BiSbSe2Te, two-dimensional (2D) nanosheet by PBE0@PBE -> ionization energy 6.16 eV
IrPd in Pmmn, 2 + 2 superlattice by PET-OMAD-S (machine-learned potential) -> ΔE_f 0.05 eV per atom
hexagonal FeTe by r2SCAN -> net spin moment 1.08 μB per atom
PdPtTe2Se2 in No. 156, 1:1 superlattice by r2SCAN -> DOS within ~0.4 eV of E_F 0.351 states/eV per atom
InSe, two-dimensional (2D) nanosheet, untwisted bilayer, Se facing a hollow of the other layer by PBE+D3(BJ) -> calculated band-gap energy 1.04 eV
In2GaSe4, sheet, two layers, parallel, Se over Se by rev-vdW-DF2 (remark: doubtful) -> work function φ 4.37 eV
TiSnSe4 in P2221, 2 + 2 superlattice by LAK -> directional harmonic mean hole mass ⟨1/m_h*⟩⁻¹ 1.181 mₑ
Ni2GeAl in No. 123 by PBE -> calculated band-gap energy 0.00 eV
CdZnSSe in P3m1 by PBEsol -> ΔE_f -0.65 eV per atom
alpha-cristobalite GaPO4 by HSE06@PBE -> calculated band-gap energy 6.71 eV [observed: GaPO4 (P3121): band gap 7.1 eV]
Na2TaNbO6 in R3 by PBEsol -> atomic volume 11.9 Å3/atom
Bi2Te3, two-dimensional (2D) nanosheet, 2L, θ = 180°, Te aligned over a deeper Te atom by PBE+D3(BJ) -> length of lattice vector a 4.343 Å, nearest-neighbor distance averaged over all atoms 3.091 Å, vertical height h between the lowest and highest atoms 17.93 Å, centre-to-centre interlayer spacing 10.36 Å
WSe2, two-dimensional (2D) nanosheet, double layer, interlayer rotation 180°, Se–Se eclipsed across the interface by LDA -> ionization energy 5.37 eV
SnGeSeS in No. 6, 2:2 superlattice by GW (G0W0@PBE) -> calculated band-gap energy 0.88 eV
GaAlSbAs in Pm, 1 + 1 superlattice by PBE -> atomic volume 26.8 Å3/atom
GaSbAl2N2As2 in No. 156, 1:1 superlattice by MACE-MPA-0 (machine-learned potential) -> ΔE_f -0.18 eV per atom
Hg2MgZnS4 in No. 156, 1:1 superlattice by PBEsol -> electron effective mass 0.09 mₑ
ScSbSe2Te, two-dimensional (2D) nanosheet, parallel bilayer, Te-on-Se stacking by HSE06 (remark: doubtful) -> EA 3.80 eV
BiAsSe2Te, two-dimensional (2D) nanosheet, parallel bilayer, Te-on-Bi stacking by HSEsol -> calculated band-gap energy 0.78 eV
PbBrCl in No. 113, 2:2 superlattice by PBE (remark: doubtful) -> electron effective mass 0.57 mₑ
SnS2, two-dimensional (2D) nanosheet by r²SCAN+D3(BJ) (remark: doubtful: it includes the strain energy of another functional's geometry) -> ΔE_f -0.53 eV per atom
YInCl2, two-dimensional (2D) nanosheet, 180°-twisted bilayer, Cl-on-In stacking by LDA (remark: doubtful) -> work function φ 4.81 eV
WO3 in No. 167 by SevenNet-0 (machine-learned potential) -> atomic volume 14.4 Å3/atom [observed: WO3 (P21/c): volume 13.24 Å³/atom (diffraction)]
CdI2, two-dimensional (2D) nanosheet, parallel bilayer, I-on-Cd stacking by PET-OMAD-S+D3(BJ) (machine-learned potential) -> binding energy per unit area between the two layers 0.349 J m⁻²